{"compound": "LuTaO4", "space_group": "Pmn21", "system": "on the lattice of ScTaO4", "method": "r²SCAN", "remark": "doubtful: the result may have an error that comes from the set-up or the analysis", "conduction-band effective mass [m_e]": 0.78}
{"compound": "KCu3MnS4", "space_group": "P-43m, #215", "method": "LDA", "near-Fermi-level density of states (DOS, window half-width ≈ 0.2 eV) [states/eV per atom]": 0.553, "spin polarization around the Fermi energy [%]": 100, "maximum site-projected spin moment [μ_B]": 2.867}
{"compound": "lead scandium tantalate", "space_group": "P4/mmm, #123", "method": "r²SCAN", "cell volume per atom [A^3/atom]": 13.5}
{"compound": "ZnSnBi2", "space_group": "R3m", "method": "GGA-PBEsol", "cell volume per atom [A^3/atom]": 33.6}
{"compound": "KLi2CuO2", "space_group": "I4mm, #107", "method": "GGA-PBEsol", "formation energy [eV per atom]": -1.34}
{"compound": "zirconium germanate", "space_group": "P4/nbm, #125", "method": "GGA-PBEsol", "remark": "doubtful", "θD from the mean sound velocity [K]": 513.2}
{"compound": "cubic magnesium stannide", "method": "GGA-PBEsol", "a [Å]": 6.734, "ρ_calc [g cm⁻³]": 3.639, "mean nearest-neighbour distance [Å]": 2.916, "observed": "a = 6.75 Å (300 K), density = 3.53 g/cm³ (298 K)"}
{"compound": "Ge5Si", "space_group": "P-3m1", "system": "-3% biaxial strain in the (0001) plane, other dimensions held", "method": "r²SCAN", "mean nearest-neighbour distance [Å]": 2.378, "minimum first-shell coordination distance d_min of Si [Å]": 2.363, "distance from silicon to the furthest atom in its first coordination sphere [Å]": 2.385}
{"compound": "FePS3", "space_group": "C2/m", "system": "-1.2% biaxial strain in the (001) plane", "method": "optB88-vdW", "remark": "not the ground state", "maximum site-projected spin moment [μ_B]": 3.251, "strain energy Es [meV atom⁻¹]": 2.818, "average in-plane stress (tensile positive) [GPa]": -1.909, "observed": "unstrained FePS3 (monoclinic layered, C2/m): ordered moment = 4.52 μB (single crystal, for Fe, 2 K, single-crystal neutron diffraction)"}
{"compound": "SbB7P8", "space_group": "Pmm2", "method": "r²SCAN+D3(BJ)", "cell volume per atom [A^3/atom]": 16.9}
{"compound": "TaSSe", "system": "sheet", "method": "r²SCAN", "near-Fermi-level density of states (DOS, window half-width ≈ 0.2 eV) [states/eV per atom]": 0.774}
{"compound": "HfWO5", "space_group": "Pmma, #51", "system": "at 5 GPa", "method": "GGA-PBEsol", "a [Å]": 7.304, "unit cell dimension b [Å]": 3.798, "unit-cell parameter c [Å]": 6.159, "ρ_calc [g cm⁻³]": 8.598, "mean nearest-neighbour distance [Å]": 1.906, "minimum first-shell coordination distance d_min of Hf [Å]": 1.941}
{"compound": "ferroelectric sodium nitrite", "system": "-1.2% biaxial strain in the (100) plane", "method": "GW (G0W0 from PBE)", "computed minimum vertical band gap [eV]": 6.785, "observed": "unstrained NaNO2 (Imm2): optical gap = 3.14 eV (single crystal, 298 K, approximate, optical absorption edge)"}
{"compound": "perovskite-type rubidium niobate", "space_group": "Amm2, #38", "method": "HSE06@PBE", "computed minimum vertical band gap [eV]": 4.808}
{"compound": "TiSiC2", "space_group": "P3m1, #156", "method": "GGA-PBE", "remark": "without LO-TO splitting", "top zone-centre optical mode [cm⁻¹]": 806}
{"compound": "PZT 50/50", "space_group": "Pmm2, #25", "method": "LDA", "remark": "doubtful", "hole effective mass (harmonic mean over directions) [m_e]": 0.481}